Calculated properties

Crystal & Symmetry & Method & r2SCAN electronic dielectric constant & observed \\
\hline
cubic ordered Na$_{0.5}$Li$_{0.5}$BaF$_3$ & Fm$\bar{3}$m & DFT-r2SCAN & 2.44 & - \\
orthorhombic Ba$_2$YVO$_6$ & Amm2 & DFT-r2SCAN & 4.08 & - \\
tetragonal NaAlTe$_2$ & I$\bar{4}$2d & DFT-r2SCAN & 5.28 & - \\
Be2HfF8 & I-4 & DFT-r2SCAN & 2.28 & - \\
rhombohedral potassium thioantimonite & R3m & DFT-r2SCAN & 3.70 & - \\
trigonal Cs$_3$Sn$_2$Br$_9$ & P3m1 & DFT-r2SCAN & 5.10 & - \\
KNa2BP2 & Pnnm & DFT-r2SCAN & 4.29 & - \\
tetragonal Ba$_2$H$_2$ICl & P4mm & DFT-r2SCAN & 3.68 & - \\
monoclinic zinc molybdate & P2/c & DFT-r2SCAN & 5.52 & - \\
NASICON-type silver zirconium phosphate & - & DFT-r2SCAN & 3.04 & - \\
tetragonal Ga$_2$TeS$_2$ & I4$_1$md & DFT-r2SCAN & 6.02 & - \\
cubic ordered Cs$_{0.75}$K$_{0.25}$Au & Im$\bar{3}$m & DFT-r2SCAN & 5.71 & - \\
orthorhombic KSr$_3$H$_3$I$_4$ & Pmm2 & DFT-r2SCAN & 3.76 & - \\
rhombohedral Ca$_2$SbI & R$\bar{3}$m & DFT-r2SCAN & 6.12 & - \\
monoclinic Na$_2$Tl$_2$SiSe$_4$ & C2/c & DFT-r2SCAN & 5.87 & - \\
rhombohedral MgAl$_2$Se$_4$ & R$\bar{3}$m & DFT-r2SCAN & 5.25 & - \\
SbAsO4 & P21/m & DFT-r2SCAN & 3.76 & - \\
tetragonal LiBaInAs$_2$ & I$\bar{4}$m2 & DFT-r2SCAN & 11.21 & - \\
trigonal BaZn$_2$P$_2$ & P$\bar{3}$m1 & DFT-r2SCAN & 10.51 & - \\
tetragonal NaTlO & I4/m & DFT-r2SCAN & 5.11 & - \\
delafossite SmCuO$_2$ & - & DFT-r2SCAN & 4.67 & - \\
trigonal BaMg$_2$N$_2$ & P$\bar{3}$m1 & DFT-r2SCAN & 6.25 & - \\
cubic lithia & Fm$\bar{3}$m & DFT-r2SCAN & 2.74 & electronic permittivity = 2.68 (infrared reflectivity) \\
monoclinic SrMgTaN$_3$ & Cc & DFT-r2SCAN & 4.92 & - \\
orthorhombic mercury(I) tellurite & Pma2 & DFT-r2SCAN & 4.99 & - \\
tetragonal Sr$_2$AtIF$_2$ & P4mm & DFT-r2SCAN & 3.56 & - \\
CaSiN2 & I-42d & DFT-r2SCAN & 4.65 & - \\
hexagonal bismuth(III) sulfide & P6$_3$mc & DFT-r2SCAN & 11.29 & Bi2S3 (orthorhombic, Pnma): electronic permittivity = 10.9 \\
monoclinic KNaCdO$_2$ & C2/c & DFT-r2SCAN & 3.39 & - \\
tetragonal lithium cesium molybdate & I$\bar{4}$ & DFT-r2SCAN & 2.58 & CsLiMoO4 (cubic, point group -43m, F-43m): electronic permittivity = 2.468 (single crystal, prism coupling with Sellmeier fit) \\
trigonal RbLaCd$_3$Se$_5$ & P3m1 & DFT-r2SCAN & 5.62 & - \\
tetragonal boron trioxide & P4$_1$2$_1$2 & DFT-r2SCAN & 2.45 & - \\